First-principles data

| Formula | Symmetry | Case | Functional | Remark | Result | observed |
|---|---|---|---|---|---|---|
| SrLaAg2Ga2 | #164 | under uniaxial strain of +1.2% in the [11-20] direction | DFT (r2SCAN) | doubtful: the k-mesh, or the interpolation on it, may be too coarse; without LO-TO splitting | maximum zone-center phonon frequency (no LO-TO splitting) 155 cm-1 | - |
| theta-Al2O3 | - | under uniaxial strain of -0.5% in the [010] direction | DFT-PBEsol | - | cell volume per atom 9.4 Å3/atom | unstrained Al2O3 (C2/m): volume = 9.37 Å³/atom (diffraction) |